{"formula": "Hg₄SeS₃", "sg": "Pm", "xc": "HSE06+D3(BJ)", "calculated band gap [eV]": 2.15}
{"formula": "HfTe", "case": "(11-20)-oriented film, thickness: approx. 7 Å", "xc": "PBEsol", "remark": "doubtful: the gap is so narrow that the bands may be crossed or inverted", "calculated band gap [eV]": 0.07}
{"formula": "Ru₂CoCuAl₄ (110)", "sg": "P4mm", "case": "t_film = 10.5 Å", "xc": "HSE06", "calculated band gap [eV]": 0.00}
{"formula": "V₃Mo", "case": "(100)-oriented film, ~9 Å slab cut parallel to {100} of the cubic parent structure, with Cr occupying the outermost V sites", "xc": "r2SCAN", "remark": "doubtful", "calculated band gap [eV]": 0.00}
{"formula": "CdZn₄Te₅ (010)", "sg": "Cm", "case": "t_film = 6.5 Å", "xc": "HSE06", "calculated band gap [eV]": 2.43}
{"formula": "B2 ThSe (110)", "case": "t_film = 5.1 Å", "xc": "HSEsol", "calculated band gap [eV]": 0.00, "observed": "bulk ThSe (Fm-3m): band gap = 0 eV (a metal, no gap)"}
{"formula": "Ta7Mo", "case": "(100) film, about 9 Å thick ({110} on the underlying cubic axes)", "xc": "r2SCAN", "calculated band gap [eV]": 0.00}
{"formula": "TiMo₂ (0001)", "sg": "P-3m1", "case": "t_film = 8.3 Å", "xc": "HSE03", "calculated band gap [eV]": 0.00}
{"formula": "FeSi₂", "sg": "P4₂/mnm", "xc": "TPSSh", "calculated band gap [eV]": 0.90, "observed": "FeSi2 (beta (orthorhombic), Cmce): band gap = 0.81 eV (single crystal, 70 K, optical transmission)"}
{"formula": "CsHO", "sg": "Cmc2₁", "xc": "HSE12s", "calculated band gap [eV]": 5.52}
{"formula": "NaH₃O₂", "sg": "Pbca", "case": "2D sheet, 2 layers thick", "xc": "HSE06+D3", "remark": "doubtful: two programs disagree under rVV10", "calculated band gap [eV]": 5.73}
{"formula": "SnSiGe2", "sg": "Imm2", "case": "(110) surface, 7.8 Å film, hydrogen-capped", "xc": "r2SCAN", "calculated band gap [eV]": 1.78}
{"formula": "NbGeAs (100)", "sg": "P4/nmm", "case": "t_film = 10.7 Å", "xc": "HSE06", "calculated band gap [eV]": 0.00}
{"formula": "Cd5ZnTe6", "sg": "P31m", "xc": "HSEsol", "calculated band gap [eV]": 1.49}
{"formula": "LaSc₅Zn₄ (101)", "sg": "P4/mmm", "case": "t_film = 13.1 Å", "xc": "PBEsol", "calculated band gap [eV]": 0.00}
{"formula": "FrLuSe₂ (11-20)", "sg": "R-3m", "case": "t_film = 10.3 Å", "xc": "HSE12s", "calculated band gap [eV]": 2.52}
{"formula": "SrRuP", "sg": "P4/nmm", "xc": "r²SCAN+SOC", "calculated band gap [eV]": 0.00}
{"formula": "monoclinic YbHO₂", "xc": "PBE0", "remark": "4f levels left out", "calculated band gap [eV]": 6.49}
{"formula": "CaGa3Al", "sg": "I4mm", "xc": "OFR2", "calculated band gap [eV]": 0.00}
{"formula": "Ca₂MnO₄", "sg": "Pbam", "xc": "r2SCAN", "calculated band gap [eV]": 1.75}
{"formula": "Y₅Sc₄Rh₄ (101)", "sg": "I4/m", "case": "t_film = 11.8 Å", "xc": "HSE06", "calculated band gap [eV]": 0.00}
{"formula": "VSiO₃ (001)", "sg": "C2/c", "case": "t_film = 9.9 Å", "xc": "r²SCAN+D3(BJ)-ATM", "remark": "not the ground state", "calculated band gap [eV]": 0.00}
{"formula": "GaAl₄As₂Sb₃ (010)", "sg": "Cm", "case": "t_film = 4.2 Å", "xc": "r²SCAN+rVV10", "calculated band gap [eV]": 1.83}
{"formula": "Pd₅Ag₂ (100)", "sg": "C2/c", "case": "t_film = 12.3 Å", "xc": "HISS", "calculated band gap [eV]": 0.00}
{"formula": "half-Heusler HoNiBi", "xc": "HSE06", "calculated band gap [eV]": 0.00}
{"formula": "TiTa₂NbC₄ (100)", "sg": "I-4m2", "case": "t_film = 8.8 Å", "xc": "r²SCAN+SOC", "calculated band gap [eV]": 0.00}
{"formula": "PdTe", "sg": "R3m", "case": "(11-20) surface, 11.0 Å film", "xc": "r²SCAN+rVV10", "calculated band gap [eV]": 0.00, "observed": "bulk PdTe (NiAs type, P63/mmc): band gap = 0 eV (a metal, no gap)"}
{"formula": "ScTi₂PtN", "sg": "I4/mcm", "xc": "PBEsol", "calculated band gap [eV]": 0.00}
{"formula": "HfTiCu", "sg": "I4mm", "case": "(110) surface, 10.7 Å film", "xc": "r²SCAN+D3(BJ)+SOC", "calculated band gap [eV]": 0.00}
{"formula": "Ta₄Nb₂C₅ (110)", "sg": "C2/m", "case": "t_film = 13.5 Å", "xc": "HSE06", "calculated band gap [eV]": 0.00}
{"formula": "Rb₂TcBr₂I₄ (001)", "sg": "C2/m", "case": "t_film = 12.6 Å", "xc": "r²SCAN+D3(BJ)", "calculated band gap [eV]": 0.00}
{"formula": "Ti₅Ni₃", "sg": "Im-3m", "xc": "HSE06", "calculated band gap [eV]": 0.00}